At the HSEsol level, an isolated sheet of Cd<sub>2</sub>SbPS<sub>6</sub> in No. 8 (2 layers) shows a calculated lowest direct band-gap energy E<sub>dir</sub> of 2.321 eV.
At the r2SCAN meta-GGA level, B substituting for C (site 2 of 2) in SnC in P63mc (25% B) shows an a of 3.583 Å, a lattice parameter c of 11.96 Å, an average distance from the dopant site to its 4 nearest neighbors of 2.263 Å and a ΔV/V (per-atom volumes) of 3.377 %.
At the r2SCAN meta-GGA level, the (100) BaLi<sub>2</sub>GeS<sub>4</sub> surface in No. 121 (16.7 Å film) shows an E<sub>vac</sub> − E<sub>CBM</sub> of 3.83 eV.
At the DFT (PBE) level, ordered InAl<sub>2.5</sub>Ga<sub>0.5</sub>NAs<sub>3</sub> in No. 8 shows a calculated energy band gap of 0.00 eV.
According to DFT-LDA, GeSc<sub>2</sub>Te<sub>4</sub> in No. 119 has an atomic volume of 27.4 Å3/atom.
According to DFT (PBEsol), neutral Ga<sub>In</sub> in InGaS<sub>3</sub> in No. 155 (30-atom cell, from the pure elements) has a defect formation energy of 0.04 eV.
At the PBEsol+D3(BJ) level, the (0001) ilmenite-type zinc metastannate surface in No. 148 (14.0 Å film) shows a valence band maximum below the vacuum level of 6.82 eV.
At the DFT (PBE) level, neutral Vac<sub>Ge</sub> in MgGeN<sub>2</sub> (magnesium germanium nitride) in No. 156 (under +2% of biaxial strain in the (0001) plane (on the ordered crystal's own axes), 36-atom cell, from the pure elements) (remark: doubtful: it includes the strain energy of another functional's geometry) shows a defect formation energy of 6.03 eV.
According to PBE+D3, the (11-20) surface of LiCaAlF<sub>6</sub> (LiCAF) in No. 149 (7.5 Å film) has an E<sub>vac</sub> − E<sub>CBM</sub> of 2.33 eV.
At the PBE0@PBE level, the (110) surface of HfS<sub>2</sub> (hafnium disulfide) in No. 122 (7.8 Å film) (remark: doubtful: the cells may differ in a second way, such as a distortion that only some of them made, so their differences needn't come from the stated change) shows a calculated energy band gap of 3.55 eV. Experimentally, bulk HfS2 (1T, CdI2-type, P-3m1) has a band gap of 1.99 eV (300 K, optical absorption).
According to DFT (PBEsol), the (110) TiMg surface in No. 221 (14.1 Å film) has a surface energy γ of 1.17 J/m².
At the PBEsol+D3(BJ) level, the (11-20) AlBN<sub>2</sub> surface in No. 156 (4.3 Å film) shows a calculated energy band gap of 1.92 eV.
According to DFT-LDA, an isolated sheet of ZrSSe in No. 160 (3 layers) (remark: doubtful) has a valence band maximum below the vacuum level of 6.11 eV.
According to LAK, CoNiPd<sub>2</sub>Si<sub>8</sub> in No. 47 (remark: doubtful: it includes the strain energy of another functional's geometry) has an E<sub>form</sub> of -0.07 eV atom⁻¹.
According to DFT (PBEsol), neutral Vac<sub>N</sub> (next to 6 W) in W<sub>2</sub>MoN<sub>3</sub> in No. 187 (24-atom cell) has a mean radial displacement of the defect's first coordination shell (positive outward) of -0.025 Å and a largest displacement of a host atom of 0.036 Å.
At the PET-OMat-S (machine-learned potential) level, CoAgAl<sub>2</sub> in No. 123 shows a bulk modulus B<sub>0</sub> of 116 GPa.
At the LAK level, the (111) surface of C in Fd-3m (12.4 Å film, hydrogen-capped) shows a valence band maximum below the vacuum level of 3.62 eV.
At the vdW-DF-C09 level, CaF<sub>2</sub> (calcium fluoride) in No. 62 shows an E<sub>form</sub> of -4.23 eV atom⁻¹. In the lab, CaF2 (fluorspar, Fm-3m) shows a formation enthalpy of -1214 kJ/mol.
According to DFT (PBEsol), TaV<sub>3</sub>P<sub>4</sub> in No. 8 has a density of 6.996 g/cm^3, an average nearest-neighbour interatomic distance of 2.381 Å, an a of 11.16 Å, a cell length b of 3.209 Å, a lattice parameter c of 6.327 Å and an angle β between the conventional lattice vectors a and c of 106.4 degrees.
At the DFT-LDA level, Ta substituting for Nb in NbSiC2 in P63mc (1 in 8) shows a density of states N(E) averaged over approximately E<sub>F</sub> ± 0.4 eV of 0.381 states/eV per atom.
At the DFT (PBE) level, the (110) Heusler Ni<sub>2</sub>MnSn surface in No. 225 (6.3 Å film) (remark: doubtful: it includes the strain energy of another functional's geometry) shows a surface energy γ of 1.44 J/m².
At the DFT (PBEsol) level, a sheet of NbSSe (remark: doubtful) shows a vacuum work function of 5.68 eV.
At the HSEsol level, Se substituting for I in a sheet of Sb2S2BrI (16.7% Se) shows a calculated maximum bandgap in the neighbourhood of the Fermi energy of 1.853 eV, a calculated gap between the highest occupied and lowest unoccupied levels of 0.620 eV, a net spin magnetization integrated over the cell of 1 μ_B and a maximum atom-resolved spin moment of 0.347 μ_B.
At the r²SCAN+rVV10 level, AlInS3 in R3c shows a bulk modulus B<sub>0</sub> of 94 GPa.